Calculated properties

K5AuBi2 (space group R-3m), neutral K vacancy (next to 6 Bi and 8 K), 32-atom cell; r²SCAN; max. atomic spin moment ms 0.062 μB
wolframite InNbO4, Ag_In, dopant: Ag, 25%; HSE06; max. atomic spin moment ms 0.861 μB
SrCrMn2F8 (space group No. 65), (100)-oriented surface, 10.5 Å slab; r²SCAN (remark: not the ground state); max. atomic spin moment ms 4.433 μB
HfCrRuAl (space group No. 216), (110)-oriented surface, 15.4 Å slab; PBEsol; max. atomic spin moment ms 3.103 μB
CrAs2 (space group Cmc21), (110) surface, 8.8 Å film; HSE06; max. atomic spin moment ms 3.482 μB
La4CoNi3O10 (space group No. 2); HISS; max. atomic spin moment ms 1.739 μB
Bi6Sb6O6AsS11 (space group No. 35); HSE06+D3(BJ) (remark: doubtful); max. atomic spin moment ms 0.026 μB
Ir2CoNi (space group No. 139), Pt_Ni, 1-in-8 replacement; HISS; max. atomic spin moment ms 2.391 μB
monoclinic AlNbO4 (space group No. 12), Zr_Al, 1-in-6 replacement; r²SCAN (remark: doubtful); max. atomic spin moment ms 0.319 μB
rock-salt ScN (space group Fm-3m), Re substituting for Sc, 1 in 16; r²SCAN (remark: doubtful); max. atomic spin moment ms 1.170 μB
PuOF (space group No. 129); PBEsol+U; max. atomic spin moment ms 4.381 μB
Fr2Na3Br5 (space group No. 12), H_i⁰, 30 atoms per supercell; LDA (remark: doubtful: differences from other cells or methods may come from unequal k-meshes, smearings or other settings); max. atomic spin moment ms 0.294 μB
triple perovskite Ba3CoTa2O9, Sn_Ta, 1-in-4 replacement; PBEsol; max. atomic spin moment ms 2.775 μB
Mg2MnCl6, two-dimensional crystal; r²SCAN; max. atomic spin moment ms 4.571 μB
NiTl2OsO6 (space group No. 225), Cr_Ni, 1-in-4 replacement; r²SCAN (remark: not the ground state); max. atomic spin moment ms 2.490 μB
Mo4ReS5Se5 (space group P1); HISS; max. atomic spin moment ms 0.907 μB
Mg2SiO4 (space group No. 36), Mo_Si, 1-in-6 replacement; HSE06 (remark: doubtful: two programs disagree under PBEsol); max. atomic spin moment ms 1.157 μB
VGaO3 (space group P63/mmc); HSE06; max. atomic spin moment ms 1.725 μB
Li2VF6 (space group P42/mnm); r2SCAN+rVV10; max. atomic spin moment ms 0.835 μB
Li3H3N2 (space group No. 6), S_N (4-fold site), 1-in-8 replacement; MGGAC; max. atomic spin moment ms 0.073 μB
Na2MnP2O7 (space group No. 2), Cd_Na (5-fold site), 1-in-8 replacement; r²SCAN; max. atomic spin moment ms 4.424 μB
CsSnGaF6 (space group No. 1), Va_F⁰ (site 1 of 6), 27 atoms per supercell; PBEsol (remark: doubtful: differences from other cells or methods may come from unequal k-meshes, smearings or other settings); max. atomic spin moment ms 0.101 μB
CeAgGe (space group No. 186); PBEsol+D3(BJ); max. atomic spin moment ms 0.790 μB; vs lab value: ordered moment 1.6 μB (for Ce, neutron powder diffraction)
Ba2BiTaO6 (space group R-3), Nb substituting for Bi, 1 in 4; r²SCAN (remark: doubtful: two programs disagree under PBEsol); max. atomic spin moment ms 1.096 μB